Calculated properties

Task: estimate the r²SCAN+U result for monoclinic SrCoGe2O6 (C2/c, monoclinic).
Answer: largest spin moment within a sphere 2.64 μB

Task: estimate the DFT-r2SCAN result for orthorhombic WFeB (Pnma, orthorhombic).
Answer: largest spin moment within a sphere 2.00 μB, mean spin splitting in the top 1 eV of filled states 0.115 eV, mean spin splitting in the bottom 1 eV of empty states 0.072 eV, largest spin polarisation of a current 10 % and best other order less best altermagnet 7.8 meV per magnetic atom
Measurements on it find an ordered moment of 0.8 μB (for Fe, 8 K, neutron powder diffraction).

Task: estimate the r²SCAN+U+rVV10 result for orthorhombic C3H8MnN2O6 (Pna21, orthorhombic).
Answer: largest spin moment within a sphere 4.28 μB, mean spin splitting in the top 1 eV of filled states 0.002 eV, mean spin splitting in the bottom 1 eV of empty states 0.009 eV and best other order less best altermagnet 0.5 meV per magnetic atom

Task: estimate the DFT-r2SCAN result for Hf6MnAl2 (P-62m).
Answer: largest spin moment within a sphere 2.52 μB